Simulation summary

When tetragonal Ga₃LiCa in I4̄m2, no. 119 is calculated with hybrid DFT (HSE06), the bulk modulus is 50 GPa. When tetragonal lead(II) sulfide (PbS) in I4/mmm, no. 139 is calculated with DFT (LDA), the volume is 25.3 Å³/atom. Experimentally, PbS (Fm-3m) has a volume of 25.86 Å³/atom (120 K, diffraction). We ran DFT (LDA) on SnTe in P63/mmc and found that its density of states within about 0.2 eV of the Fermi level is 0.209 states/eV per atom and its mean Fermi velocity is 7.104 10⁵ m/s. We ran r²SCAN+D3(BJ) on cubic zirconium dodecaboride (ZrB₁₂) in Fm3̄m, no. 225 and found that its formation energy is -0.24 eV/atom.